With WC, we obtain for Mg14ZnIn (space group Amm2) a calculated electronic band gap of 0.0 eV.
With DFT-PBEsol, we obtain for Al$_3$YLa$_2$O$_9$ (space group P-3m1) a calculated electronic band gap of 3.2 eV.
With BLYP+D3(BJ), we obtain for LaKSiS$_4$ (space group P2$_1$/m) (-0.5% uniaxial strain along [100]) a calculated electronic band gap of 2.7 eV.
With HSE06@PBE, we obtain for o-hafnia (space group Pca2$_1$) (-2.4% biaxial strain in the (001) plane) a calculated electronic band gap of 6.2 eV. In experiments on unstrained HfO2 (phase not stated), the band gap is 5.9 eV.
Calculations on AlSb (aluminum antimonide) (+1.6% uniaxial strain along [110], other dimensions held) with DFT-PBE yield a calculated electronic band gap of 1.1 eV. Experiment gives unstrained AlSb (F-43m) a band gap of 1.6 eV.
Calculations on MgSnO$_3$ (magnesium metastannate) (space group P4mm) with DFT (LDA) yield a calculated electronic band gap of 1.4 eV. Experiment gives MgSnO3 (phase not stated) an optical gap of 3.38 eV (film, direct allowed, spray-deposited from 1:1 Mg:Sn solution, annealed at 500 C, Tauc plot).
Calculations on Ba2ScTaO6 (space group P4/mmm) (+1.5% biaxial strain in the (110) plane, other dimensions held) with DFT-PBE yield a calculated electronic band gap of 1.1 eV. In experiments on unstrained Ba2ScTaO6 (Fm-3m), the band gap is 4.66 eV (powder, diffuse reflectance).
Calculations on Mg2OsH6 (space group Fm-3m) with revPBE yield a calculated electronic band gap of 3.4 eV.
With DFT-PBEsol, we obtain for HfSiO4 (space group F-43m) a calculated electronic band gap of 4.9 eV. Experiment gives HfSiO4 (amorphous) a band gap of 6.0 eV.
Calculations on ZrSiC$_2$ (space group P6$_3$mc) with DFT-PBE yield a calculated electronic band gap of 0.7 eV.
With AM05, we obtain for BaSrTi$_2$O$_6$ (BST50) (space group P4mm) (-1.5% biaxial strain in the (001) plane) a calculated electronic band gap of 1.8 eV. When Ba0.5Sr0.5TiO3 (alloy, Pm-3m) is measured, the optical gap is 3.2 eV (film, spin-coated at 8000 rpm on Si(100), annealed 850 C, reflectance Tauc plot).
Calculations on ZrTiCa$_2$O$_6$ (space group P4/mmm) with DFT-PBEsol yield a calculated electronic band gap of 2.3 eV.